SevenNet-0 (machine-learned potential) run on La2P (I4/mmm), -2.25% biaxial strain in the (001) plane, other dimensions held finished: strain energy = 7.629 meV/atom, mean in-plane stress (negative in compression) = -2.125 GPa
r2SCAN run on tetragonal Ba2Se4Tc (I4/mmm, no. 139), -1.2% biaxial strain in the (100) plane finished: cell length c = 16.57 Å, mass per unit volume = 5.882 g/cc, mean nearest-neighbour (NN) spacing = 2.709 Å, smallest first-neighbour distance of technetium = 2.394 Å, maximum first-shell bond length around technetium = 2.694 Å, out-of-plane strain normal to (100) = 1.098 %
HSE06+BSE run on UO2H2 (R-3m) (remark: doubtful) finished: ground-state direct-exciton binding energy = 2.636 eV, lowest optically allowed excitonic transition energy = 3.115 eV
HSE06 run on rocksalt OZn (Fm-3m, no. 225), +1.5% uniaxial strain along [001] finished: cell volume per atom = 9.8 A^3/atom; vs expt.: unstrained OZn (P63mc): volume 11.80 Å³/atom (diffraction)
HSEsol run on hexagonal Fe6MnPt (P-6m2, no. 187) finished: density of states within about 0.2 eV of the Fermi energy = 0.370 states/eV per atom, DOS spin polarization near E_F = -46.56 %, max. atomic spin moment m_s = 3.892 μ_B
r2SCAN+rVV10 run on MnZnCd2In3 (C2/m) finished: cell volume per atom = 21.8 A^3/atom
LDA run on monoclinic As2C2F12N2Te4 (P2_1/c, no. 14) (remark: doubtful) finished: hole conductivity effective mass (directional harmonic mean) = 4.667 m_e
PBEsol+DMFT run on tetragonal Mn5Ti4W (P4/mmm, no. 123) finished: largest persistent d-electron local moment in the paramagnet = 0.526 μ_B, largest instantaneous d-shell magnetic moment = 1.996 μ_B, effective mass enhancement = 1.392